First-principles data

We ran DFT (r2SCAN) on NpCo2 (Fd-3m, No. 227) (remark: doubtful) and found that its density of states within about 0.4 eV of the Fermi level is 1.625 states/eV per atom, its spin polarisation near the Fermi level is 59.77 % and its largest spin moment on one atom is 3.546 μB. Measurements on it find an ordered moment of 0.5 μB (powder, for Np, 5 K, polarized neutron diffraction at 60 kOe).
When Pt substituting for Cu (next to 6 Ag and 6 Cu) in Ag2Cu7 (R-3, No. 148) (1 in 28) is calculated with DFT (PBEsol), the density of states within about 0.4 eV of the Fermi level is 0.302 states/eV per atom.
When As substituting for N (site 1 of 2) in Nb3CN2 (P21, No. 4) (1 in 8) is calculated with DFT (r2SCAN), the density of states within about 0.4 eV of the Fermi level is 0.361 states/eV per atom.
We ran rev-vdW-DF2 on Ti2WCu (P4/mmm, No. 123) and found that its density of states within about 0.4 eV of the Fermi level is 0.995 states/eV per atom.
We ran GAM on S substituting for N (next to 6 Ta) in Ta3MoN2 (P3m1) (1 in 8) and found that its density of states within about 0.4 eV of the Fermi level is 0.573 states/eV per atom.
We ran hybrid DFT (HSE06) on Ni substituting for Co (14-fold site) in Co5Al6 (C2/m, No. 12) (1 in 15) and found that its density of states within about 0.4 eV of the Fermi level is 0.262 states/eV per atom.
When Yb8AlPt7Bi8 (Fmm2) (close pair) is calculated with DFT (r2SCAN) (remark: doubtful), the density of states within about 0.4 eV of the Fermi level is 5.441 states/eV per atom and the interaction energy of the pair (negative for attraction) is 0.131 eV.
We ran r²SCAN+SOC on the neutral Sn vacancy in AuCu2Sn3 (R-3c, No. 167) (24-atom cell) and found that its density of states within about 0.4 eV of the Fermi level is 0.347 states/eV per atom.
We ran DFT (PBEsol) on LaThPt4Si4 (C2/m, No. 12) and found that its density of states within about 0.4 eV of the Fermi level is 0.578 states/eV per atom.
When CaCuSb (P63/mmc, No. 194) is calculated with DFT (PBEsol) (remark: doubtful: the average over energy may be far from the value at the Fermi level itself, and can even change the other way), the density of states within about 0.4 eV of the Fermi level is 0.180 states/eV per atom.
When the neutral Ti vacancy in ScZrTi2P2 (I4mm, No. 107) (30-atom cell) is calculated with DFT (LDA), the density of states within about 0.4 eV of the Fermi level is 0.777 states/eV per atom.
When a neutral Y vacancy in CaYPd6 (P-6m2) (48-atom cell) is calculated with DFT (r2SCAN), the density of states within about 0.4 eV of the Fermi level is 0.764 states/eV per atom.
We ran optB86b-vdW on V6RhSi (Pm-3, No. 200) and found that its density of states within about 0.4 eV of the Fermi level is 1.163 states/eV per atom.
When Ba6Cu3Al2Ga19 (C2, No. 5) (middle pair) is calculated with HSE12s, the density of states within about 0.4 eV of the Fermi level is 0.300 states/eV per atom.
When Sn substituting for Ga in BaRh2GaAs (I4mm) (1 in 5) is calculated with r²SCAN+SOC, the density of states within about 0.4 eV of the Fermi level is 0.357 states/eV per atom.
We ran r²SCAN+D3(BJ) on Hf4TaSe10 (P-3m1, No. 164) and found that its density of states within about 0.4 eV of the Fermi level is 0.212 states/eV per atom.
When Ga substituting for Au in Mg2Pd9Au (P4/mmm) (1 in 4) is calculated with r²SCAN+rVV10, the density of states within about 0.4 eV of the Fermi level is 0.788 states/eV per atom.
We ran DFT (LDA) on ordered Ge1.5Si3.5C (P3m1, No. 156) and found that its density of states within about 0.4 eV of the Fermi level is 0.119 states/eV per atom.
When a neutral W-on-Ti antisite (site 2 of 4) in WTi8CrC10 (C2/m) (40-atom cell) is calculated with optB88-vdW, the density of states within about 0.4 eV of the Fermi level is 0.316 states/eV per atom, the spin polarisation near the Fermi level is 10.38 %, the net spin moment of the cell is 3.424 μB and the largest spin moment on one atom is 1.733 μB.
When Al substituting for Ni in MnFeCoNi (I-4m2, No. 119) (12.5% Al) is calculated with DFT (r2SCAN), the density of states within about 0.4 eV of the Fermi level is 0.925 states/eV per atom, the spin polarisation near the Fermi level is -38.02 %, the net spin moment of the cell is 63.83 μB and the largest spin moment on one atom is 3.244 μB.
When PtCuAl2 (Fm-3m, No. 225) is calculated with TM, the density of states within about 0.4 eV of the Fermi level is 0.214 states/eV per atom.
We ran r²SCAN+rVV10 on Ni substituting for Pd in BaPd2Al3 (P6/mmm, No. 191) (1 in 12) and found that its density of states within about 0.4 eV of the Fermi level is 0.607 states/eV per atom.
When Pd substituting for Pt (next to 5 Al and 7 Pt) in Pt5Al3 (Pbam, No. 55) (1 in 20) is calculated with r²SCAN+rVV10, the density of states within about 0.4 eV of the Fermi level is 0.275 states/eV per atom.
We ran DFT (PBEsol) on Fe substituting for Pt in Hf6PtSn (Pm-3, No. 200) (1 in 4) and found that its density of states within about 0.4 eV of the Fermi level is 1.058 states/eV per atom, its spin polarisation near the Fermi level is -7.94 % and its largest spin moment on one atom is 1.747 μB.